Calculated properties

When Sr2TiSnO6 (I4/m, #87) is calculated with LDA, the theoretical energy gap is 3.03 eV.

When ordered W0.5Mo0.5O3 (P4/mmm, #123) is calculated with PBEsol+U, the theoretical energy gap is 0.17 eV.

We ran HSE06@PBE on BrF3 (bromine trifluoride) (Cmc21, #36) (+2% uniaxial strain along [001]) and found that its theoretical energy gap is 3.96 eV.

When Mn2AuZn (P4/mmm, #123) (-1% uniaxial strain along [110]) is calculated with PBEsol, the theoretical energy gap is 0.00 eV.

We ran HSE06@PBE on AlAsO4 (P3121) and found that its theoretical energy gap is 6.20 eV.

We ran PBE on Ag5CuSn2 (Pmm2, #25) (+0.75% uniaxial strain along [100]) and found that its theoretical energy gap is 0.00 eV.

We ran PBEsol0 on cubic CaTiO3 (Pm-3m) and found that its theoretical energy gap is 4.02 eV. Experiment gives CaTiO3 (Pnma) a band gap of 3.4 eV.

When a 2D slab of CdO (cadmium oxide) is calculated with HSE06, the theoretical energy gap is 0.93 eV.

We ran PBEsol on ScIn2GaO6 (R3, #146) and found that its theoretical energy gap is 2.33 eV.

When zincblende silicon carbide (+2.4% uniaxial strain along [001], other dimensions held) is calculated with LDA, the theoretical energy gap is 1.19 eV. As measured, unstrained SiC (3C, F-43m) has a band gap of 2.23 eV (298 K, indirect).

We ran rSCAN on epsilon-cobalt monosilicide (+1.5% shear strain between [001] and [110]) and found that its theoretical energy gap is 0.00 eV.

We ran PBE on YbSi (Cmcm, #63) (+1% biaxial strain in the (100) plane) (remark: 4f levels left out) and found that its theoretical energy gap is 0.00 eV.

When Ag3CdNiSe4 (P-43m, #215) (+1% uniaxial strain along [001]) is calculated with SCAN, the theoretical energy gap is 0.00 eV.

When YSc2In3N6 (Imm2, #44) is calculated with r2SCAN, the theoretical energy gap is 1.00 eV.

When HfSi (hafnium monosilicide) (Cmcm, #63) is calculated with LDA, the theoretical energy gap is 0.00 eV.

When GaAlO3 (Pm-3m, #221) (on the lattice of ScAlO3) is calculated with LDA, the theoretical energy gap is 0.00 eV. As measured, GaAlO3 (alloy, R-3c) has a band gap of 6.45 eV (film, XPS energy-loss onset).

When Mg6SSe3Te2 (P3m1) is calculated with HSEsol, the theoretical energy gap is 2.36 eV.

When orthorhombic ZnGeN2 (Pna21) (+2% biaxial strain in the (001) plane) is calculated with HSE06@PBE, the theoretical energy gap is 2.78 eV. Experiment gives unstrained ZnGeN2 (Pna21) a band gap of 3.4 eV (photoluminescence).

When LiO (lithium peroxide) (P42/mmc, #131) is calculated with PBE, the theoretical energy gap is 0.00 eV. When LiO (P63/mmc) is measured, the optical gap is 3.0 eV (powder, 295 K, UV/Vis diffuse reflectance).

When Sn5Ge3Si4 (P3m1, #156) (-4.5% uniaxial strain along [1-100], other dimensions held) is calculated with HSEsol, the theoretical energy gap is 0.00 eV.

We ran PBE+D3 on LaHO2 (P21/m, #11) (-4.5% biaxial strain in the (001) plane) and found that its theoretical energy gap is 4.16 eV.

We ran WC on a 2D slab of MoTe2 (molybdenum ditelluride) and found that its theoretical energy gap is 1.24 eV.

We ran PBE+D3(BJ) on PtS2 (platinum disulfide) (P-3m1, #164) (-0.5% uniaxial strain along [11-20]) (remark: doubtful: the gap is so narrow that the bands may be crossed or inverted) and found that its theoretical energy gap is 0.02 eV. Experiment gives unstrained PtS2 (P-3m1) a band gap of 0.95 eV (layer-type structure).

We ran HSE06@PBE on ordered GaP0.75As0.25 (P-4m2, #115) (-2.4% biaxial strain in the (001) plane, other dimensions held) and found that its theoretical energy gap is 1.79 eV. Measurements on GaP0.75As0.25 (alloy, F-43m) find a band gap of 2.12 eV (300 K, indirect, single-crystal epitaxial film, optical measurement).